Calculated properties

Task: estimate the r2SCAN result for Cd1 Cu1 Ga1 S3 (space group Cm) (+3% isotropic strain within the (001) plane).
Answer: unit-cell parameter a 13.25 angstrom, lattice constant b 3.964 angstrom, c-axis lattice parameter 5.368 angstrom, ρ 4.465 g cm⁻³, mean nearest-neighbour distance 2.333 angstrom and d_min(Ga–first shell) 2.253 angstrom

Q: What does r2SCAN give for Br1 Cs1 F2 (space group Pnnm) (+1% isotropic strain within the (010) plane) (remark: without LO-TO splitting)?
A: The ω_max(Γ) is 449 1/cm.

Q: What does r2SCAN give for Sc3BiAs4O16 (space group P2)?
A: The low-frequency dielectric constant is 23.

Q: What does rVV10 give for Al2 In2 N1 P3 (space group Pmm2)?
A: The lowest optical-branch frequency at the BZ center (negative for an imaginary mode) is 66.49 1/cm.

Q: What does r2SCAN give for ε-HfH2 (space group I4/mmm)?
A: The atomic volume is 9 A^3/atom.
Measurements on it find a volume of 8.77 Å³/atom (diffraction).

Q: What does PBEsol give for ZrTi2Pt3Si3 (space group P3m1)?
A: The C13 is 116.7 GPa, the C33 is 288.1 GPa, the C44 is 62.87 GPa, the polycrystalline Poisson's ratio ν (Hill average) is 0.321, the longitudinal wave velocity of the polycrystalline aggregate is 5.424 km s⁻¹ and the transverse wave speed cT in a polycrystalline solid is 2.782 km s⁻¹.

Task: estimate the HISS result for Al2 Ga3 N4 Sb1 (space group R3m) (remark: doubtful).
Answer: density of states N(E) averaged over approximately EF ± 0.2 eV 0.079 states/eV per atom

Task: estimate the MACE-MPA-0 (machine-learned potential) result for BaPd2Sn2 (space group C2/m).
Answer: atomic volume 26 A^3/atom

Task: estimate the HSE06 result for Mo1 Ti1 (space group I4/mmm).
Answer: atomic volume 16 A^3/atom

Task: estimate the HSE06+D3(BJ) result for cinnabar-type mercuric selenide (+1.5% isotropic strain within the (11-20) plane).
Answer: calculated min. direct gap 1.362 eV, energy relative to the unstrained structure 2.269 meV/atom and avg. in-plane stress (+ = tension) 0.928 GPa
Experimentally, unstrained HgSe (F-43m) has a band gap of 0.0 eV (zero-gap material).

Q: What does Stillinger-Weber (force field) give for Cd1 Hg5 Se2 Te4 (space group Cm) (1 GPa) (remark: without LO-TO splitting)?
A: The ω_max(Γ) is 231 1/cm.

Task: estimate the PBEsol result for Ba2 Br1 Lu1 O3 (space group P4/nmm).
Answer: calculated min. direct gap 3.185 eV

Q: What does PET-MAD-S 1.6 (machine-learned potential) give for Ga1 Ir1 Sc1 (space group P-6m2)?
A: The E_f is -0.9 eV per atom.

Task: estimate the PBEsol result for Ba2SiF8 (space group C2/m).
Answer: E_f -3.6 eV per atom

Task: estimate the vdW-DF-C09 result for Hf1 S4 Sn1 (space group P3m1) (+0.75% isotropic strain within the (0001) plane).
Answer: atomic volume 23 A^3/atom

Q: What does PBEsol give for Ag1 Au1 Ti4 (space group P4/mmm)?
A: The bulk resistivity at room temperature is 43 μΩ·cm.

Q: What does HSE06 give for Y2Fe4Si3Ge (space group Amm2)?
A: The density of states N(E) averaged over approximately EF ± 0.2 eV is 0.359 states/eV per atom.

Q: What does r²SCAN+rVV10 give for VIrRh2 (space group P4/mmm) (remark: doubtful: it includes the strain energy of another functional's geometry)?
A: The mixing enthalpy with respect to Pm-3m VIr₃ and Pm-3m VRh₃ is -6.960 meV/atom.

Task: estimate the r2SCAN result for Au2 Ir1 Zn3 (space group P4/mmm) (remark: without LO-TO splitting).
Answer: ω_max(Γ) 203 1/cm

Q: What does r2SCAN give for Cd1 F4 Rb2 (space group I4/mmm) (+1.6% isotropic strain within the (001) plane) (remark: without LO-TO splitting)?
A: The ω_max(Γ) is 386 1/cm.

Q: What does SCAN give for Cd5STe4 (space group I-4m2)?
A: The calculated VBM–CBM gap is 0.9 eV.

Q: What does PBEsol give for LiNbO₂ (lithium niobite) (space group P6₃/mmc) (uniaxial [11-20] strain of +3%, laterally clamped)?
A: The energy relative to the unstrained structure is 10.48 meV/atom and the axial stress under uniaxial loading (tensile positive) is 12.11 GPa.

Task: estimate the PBEsol result for Co1 Ni1 Ru1 W1 (space group Pmmm) (+3% isotropic strain within the (001) plane).
Answer: magnetization M 0.1 μB/atom

Q: What does HSE06 give for TiNiCuAl (space group F-43m)?
A: The bulk modulus B0 is 160 GPa.